Calculated properties

[LDA] low cristobalite (silica), (001)-oriented surface, 12.0 Å thin film: calculated E_g^dir = 3.751 eV; vs experimental value: bulk SiO2 (P42/mnm): optical gap 8.75 eV (single crystal, 290 K, optical absorption threshold)
[LDA] α-tin monoxide, 2D sheet, layer count 3: calculated E_g^dir = 1.804 eV; vs experimental value: bulk SnO (P4/nmm): smallest direct gap 2.27 eV